DFT results

Ti$_{3}$Co$_{5}$B$_{2}$ (space group P4/mbm) by DFT (r2SCAN) -> atomic volume 10.8 Å3/atom; vs observed: volume 10.95 Å³/atom (diffraction)